Simulation summary

Task: estimate the HSE06 result for tetragonal MgP2Sn (space group P-4m2, tetragonal).
Answer: theoretical E_gap 1.38 eV

Task: estimate the HSE06 result for Na2TlSbS3 (space group P213).
Answer: theoretical E_gap 2.41 eV

Task: estimate the GW (G0W0@r²SCAN) result for rhombohedral BN.
Answer: theoretical E_gap 6.43 eV
Measurements on BN (R3m) find an optical gap of 5.95 eV (3-layer polytype, 8 K, micro-photoluminescence).

Q: What does HSE06 give for rhombohedral HfS6Ti2 (space group R-3, rhombohedral)?
A: The theoretical E_gap is 1.12 eV.

Q: What does HSE06 give for tetragonal I2In2Sn3 (space group P-4m2, tetragonal)?
A: The theoretical E_gap is 0.06 eV.

Task: estimate the r2SCAN result for trigonal KO3RbTe (space group P-3, trigonal).
Answer: theoretical E_gap 3.90 eV

Q: What does DD-r²SCANH with spin-orbit coupling give for rhombohedral F3MoNa3O3 (space group R3, rhombohedral)?
A: The theoretical E_gap is 8.06 eV.

Task: estimate the r2SCAN result for trigonal H6LuSrTc (space group P3m1, trigonal).
Answer: theoretical E_gap 1.38 eV

Task: estimate the r²SCAN+rVV10 result for rhombohedral BeP2Se6Zn (space group R3, rhombohedral).
Answer: theoretical E_gap 1.96 eV

Q: What does r2SCAN give for tetragonal Al2MgPd4Si (space group P4/mmm, tetragonal)?
A: The theoretical E_gap is 0.00 eV.

Task: estimate the r²SCAN+rVV10 result for tetragonal BaO2 (space group I4/mmm, tetragonal).
Answer: theoretical E_gap 2.63 eV

Q: What does HSE06 give for Li7O2BrCl2 (space group I4/mmm)?
A: The theoretical E_gap is 6.28 eV.

Q: What does HSE06 give for SrGa2Sn4 (space group Cm)?
A: The theoretical E_gap is 0.00 eV.

Task: estimate the HSE06 result for cubic BaKP (space group F-43m, cubic).
Answer: theoretical E_gap 1.76 eV

Q: What does r²SCAN+D4 give for orthorhombic ClPS (space group Ama2, orthorhombic)?
A: The theoretical E_gap is 2.51 eV.

Q: What does HSE06 give for orthorhombic HKTe (space group Amm2, orthorhombic)?
A: The theoretical E_gap is 3.13 eV.

Q: What does r²SCAN+rVV10 give for PtSeS (space group F-43m)?
A: The theoretical E_gap is 1.17 eV.

Task: estimate the HSE06 result for hexagonal AgRbTe (space group P63/mmc, hexagonal).
Answer: theoretical E_gap 1.39 eV

Task: estimate the DD-r²SCANH with spin-orbit coupling result for tetragonal ClLaTe (space group P4/nmm, tetragonal).
Answer: theoretical E_gap 1.27 eV

Task: estimate the HSE06 result for monoclinic AsOsTe (space group P21/c, monoclinic).
Answer: theoretical E_gap 1.96 eV

Task: estimate the vdW-DF3-opt2 result for orthorhombic LuS2Se (space group Cmcm, orthorhombic).
Answer: theoretical E_gap 0.00 eV

Task: estimate the r²SCAN+rVV10 result for Sc4BI5 (space group C2/m).
Answer: theoretical E_gap 0.00 eV

Q: What does HSE06 give for orthorhombic P2PdRb2 (space group Cmcm, orthorhombic)?
A: The theoretical E_gap is 1.77 eV.

Q: What does HSE06 give for monoclinic CCuNaO3 (space group P21/m, monoclinic)?
A: The theoretical E_gap is 3.10 eV.